Computed values

SevenNet-0 (machine-learned potential) predicts that AuCu2Cl3 (space group Cmc21) (remark: doubtful: it relaxed to a cell whose proportions differ from the given one's by over 8%) has a lowest optical phonon frequency at Γ (imaginary shown as negative) of -83.32 cm-1.

B3LYP predicts that GaGeInO4 (space group R3m) has a computed Eg (direct) of 3.374 eV.

GGA-PBE predicts that an ultrathin sheet of PbO has a cell parameter a of 4.048 Å, a ⟨dNN⟩ of 2.352 Å and an out-of-plane distance between the outermost atoms of 2.396 Å.

GGA-PBEsol predicts that YAlN2 (space group P4/mmm) has a lowest optical phonon frequency at Γ (imaginary shown as negative) of -308.8 cm-1.

BLYP gives CuScF2Br2 (space group P4mm) (in the unit cell of CuScF2Cl2) a computed band gap of 0.00 eV.

GGA-PBEsol gives GeSc2Se2Te2 (space group I-4m2) ((001) biaxial strain, ε = -1%) an average volume per atom of 24.6 Å³/atom.

GGA-PBEsol gives Rb3GaO3 (space group C2/m) a formation energy of -1.62 eV/atom.

PET-OMat-S (machine-learned potential) predicts that NaLiS2 (space group P3m1) (+1.5% biaxial strain in the (0001) plane) has a strain energy Es of 1.985 meV/atom and a mean biaxial stress (tension positive) of 1.029 GPa.

r²SCAN gives LiZnPS4 (space group I-4) (at 1 GPa) (remark: without LO-TO splitting) a maximum zone-center phonon frequency (no LO-TO splitting) of 555 cm-1.

GGA-PBEsol gives CO2 (space group P3221) (remark: doubtful: it includes the strain energy of another functional's geometry) a ΔE relative to P41212 of 83.26 meV/atom.

GGA-PBEsol gives YAl3N4 (space group P-43m) a formation energy of -1.33 eV/atom.

HSEsol+SOC gives ScGaN2 (space group R-3m) a computed band gap of 2.60 eV.

PBE+D3 predicts that Pb2O3 (space group Cmcm) (uniaxially strained by +2% along [100]) (remark: doubtful) has a hole effective mass (harmonic mean over directions) of 1.350 m_0.

GGA-PBEsol gives Ge4S5TeSe2 (space group Cm) (in the unit cell of Sn4S5TeSe2) a ⟨dNN⟩ of 2.508 Å and a mean bond length between the Ge site and its 6 nearest neighbours of 2.580 Å.

SevenNet-l3i5 (machine-learned potential) predicts that BaAl2HfO6 (space group P4/mmm) has a formation energy of -2.85 eV/atom.

SevenNet-l3i5 (machine-learned potential) predicts that CaCu5-type LaNi5 has an average volume per atom of 14.2 Å³/atom. Measurements on LaNi5 (P6/mmm) find a volume of 14.46 Å³/atom (diffraction).

GGA-PBE gives orthorhombic KNbO3 (initial structure: Pm) a ΔE relative to R3m of 0.07 meV/atom.

r²SCAN gives HfNb3O8 (space group C222) a D_calc of 6.496 g cm⁻³, a ⟨dNN⟩ of 2.020 Å, a cell parameter a of 5.723 Å, a b of 9.131 Å, a c of 5.726 Å and a mean bond length between the Nb site and its 6 nearest neighbours of 2.062 Å.

AM05 gives Sr2ZrSnO6 (space group P4/m) ((001) biaxial strain, ε = -1%) an electron effective mass of 0.45 m_0.

r²SCAN gives Ti2NbCN2 (space group Amm2) ((100) biaxial strain, ε = +1%) an average volume per atom of 10.3 Å³/atom.

LAK gives SrPbPBr (space group Pmm2) an average volume per atom of 42.7 Å³/atom.

GGA-PBE predicts that Ni2AuIn3 (space group Cmmm) has an average volume per atom of 19.4 Å³/atom.

SevenNet-0 (machine-learned potential) gives Hg2SSe (space group P3m1) (-1% biaxial strain in the (0001) plane) a lowest optical phonon frequency at Γ (imaginary shown as negative) of 21.30 cm-1.

PET-MAD-S 1.6 (machine-learned potential) predicts that GeSi3 (space group P-4m2) has a bulk modulus K of 83 GPa.

GGA-PBEsol gives ScY2AlO6 (space group R3) (remark: doubtful) an electron effective mass of 1.61 m_0.

PBE+D3(BJ) gives Li4ClI3 (space group P3m1) an electron effective mass of 0.39 m_0.

GGA-PBE gives 2H-CuAlO2 (space group P63/mmc) (remark: without LO-TO splitting) a maximum zone-center phonon frequency (no LO-TO splitting) of 813 cm-1. When CuAlO2 (delafossite, R-3m) is measured, the highest zone-centre phonon is 767 cm⁻¹ (powder, Raman spectroscopy).

GGA-PBE predicts that marcasite-type RuTe2 (space group Pnnm) (uniaxially strained by +1.2% along [100]) (remark: without LO-TO splitting) has a maximum zone-center phonon frequency (no LO-TO splitting) of 230 cm-1. In the lab, unstrained RuTe2 (Pa-3) shows a highest zone-centre phonon of 247 cm⁻¹ (single crystal, 80 K, far-infrared reflectance peak).

r2SCAN+rVV10 predicts that CuSn3O4 (space group P4mm) (+1% biaxial strain in the (001) plane) has an average volume per atom of 16.4 Å³/atom.

r²SCAN gives AlBiFe2O6 (space group C2/m) (remark: not the ground state; doubtful: it includes the strain energy of another functional's geometry) a formation energy of -1.43 eV/atom.

GFN1-xTB (tight binding) gives B4P2AsSb (space group Pmm2) (-1% uniaxial strain along [001]) a lowest optical phonon frequency at Γ (imaginary shown as negative) of 115.9 cm-1.

revPBE+D3 predicts that Zn2SSe (space group P-4m2) ((110) biaxial strain, ε = +1.6%) has an average volume per atom of 21.0 Å³/atom.